Computed values

TaTi3SiC2 in No. 63 by HSE -> computed band gap 0.00 eV
Zn2HfSiO6 in No. 146 by HSE -> density 7.224 g/cm³, mean distance to the nearest neighbour 1.860 Å, lattice constant a 5.055 Å, lattice constant c 13.51 Å, mean distance from the Hf site to its 6 nearest neighbours 2.083 Å
HfTa2Fe3 in No. 123 by TPSS -> net magnetic moment 0.32 μB per atom
Zr3Hf2TiGe2P in No. 40 by r²SCAN -> volume 18.6 Å³ per atom
EuPd3B in No. 221 by TASK -> density of states within about 0.2 eV of the Fermi level 2.298 states/eV per atom, spin polarisation near the Fermi level 71.70 %, largest spin moment on one atom 6.500 μB
Rh4NiMn5 in No. 156 by r²SCAN -> net magnetic moment 2.09 μB per atom
Tl2PdF3Cl in No. 38 by GGA-PBEsol -> hole mass (harmonic mean over directions) 0.850 m_e, shear modulus (Hill average) 8.70 GPa, Young's modulus (Hill average) 23.24 GPa, Poisson's ratio (Hill average) 0.336, longitudinal speed of sound in a polycrystal 2.290 km/s
L21 NbCo2Al, at 4 GPa by GAM -> net magnetic moment 0.50 μB per atom [lab value: NbCo2Al (Fm-3m) at ambient pressure: saturation moment per atom 0.3375 μB]
ZrNb3CrN5 in R3m by r²SCAN -> density of states within about 0.2 eV of the Fermi level 0.405 states/eV per atom, spin polarisation near the Fermi level 3.88 %, largest spin moment on one atom 2.732 μB
ordered Hf0.5Zr1.5MoSi2 in No. 38, -1% biaxial strain in the (001) plane by PBEsol+DMFT -> largest lasting moment of a d shell in the paramagnet 0.080 μB, largest instantaneous moment of a d shell 1.737 μB, mass enhancement of the quasiparticles 1.058
Hf3SiO in No. 63 by MACE-MPA-0 (machine-learned potential) -> formation energy -1.46 eV per atom
MgY2Te4 in No. 166 by r2SCAN+D3(BJ) -> volume 32.0 Å³ per atom
digallium pentatelluride in No. 87 by optB88-vdW -> mean electron effective mass 0.19 electron masses
TaCo2 in No. 227 by r²SCAN (remark: doubtful) -> lowest optical phonon at the zone centre (negative if imaginary) 123.5 cm⁻¹
Li4RuO4 in No. 87 by LDA -> volume 9.9 Å³ per atom
In4NP2As in No. 6 by SG4 -> volume 23.0 Å³ per atom
YIrSi3 in No. 107 by optB88-vdW (remark: doubtful: it includes the strain energy of another functional's geometry) -> formation energy -0.73 eV per atom
Ta2HfGe3C6 in No. 156 by GGA-PBEsol -> bulk modulus 179 GPa
Zn2Ta3O8 in No. 12 by MS-PBEl (remark: doubtful: it includes the strain energy of another functional's geometry) -> formation energy -1.99 eV per atom
RhPtCuAl3 in No. 25 by PET-OMat-S (machine-learned potential) (remark: without LO-TO splitting) -> highest zone-center phonon frequency 383 cm⁻¹
HfZr2Pt4Bi4 in No. 40 by HSE (remark: doubtful: it includes the strain energy of another functional's geometry) -> energy relative to the I-42m order 3.247 meV/atom
BaAg2Si in No. 160 by GGA-PBEsol -> density of states within about 0.2 eV of the Fermi level 0.566 states/eV per atom, mean Fermi velocity 4.259 10⁵ m/s
ordered Ga0.5Al0.5Bi in No. 39 by WC (remark: doubtful: it includes the strain energy of another functional's geometry) -> energy relative to the I-42d order -0.493 meV/atom
PdCoSi4 in No. 166 by r²SCAN -> formation energy -0.29 eV per atom
K3SeO4F in No. 140 by SevenNet-0 (machine-learned potential) -> formation energy -1.73 eV per atom
TaMnCo2 in No. 123, spins 120° spiral by GGA-PBEsol -> lattice constant a 3.650 Å, lattice constant c 3.576 Å, density 12.33 g/cm³, mean distance to the nearest neighbour 2.555 Å
Hf4N3 in No. 12, -1% biaxial strain in the (001) plane by SG4 -> computed band gap 0.00 eV
AgCu5P in No. 123 by AM05 -> computed band gap 0.00 eV
Ni3AgCu2Al2 in Pmmm by GGA-PBEsol -> elastic Debye temperature 438.9 K
ordered Al0.5Ga0.5Te in No. 8, +1.5% biaxial strain in the (001) plane by TM -> computed band gap 0.76 eV
NiIr2Se4 in No. 12, -2.4% uniaxial strain along [001] by PET-OMat-S (machine-learned potential) -> volume 18.6 Å³ per atom
Mg4WTe3O16 in C2, -3% biaxial strain in the (001) plane, other dimensions held by PET-OMAD-S+D3(BJ) (machine-learned potential) -> energy relative to the unstrained cell 21.46 meV/atom, mean in-plane stress, positive in tension -11.20 GPa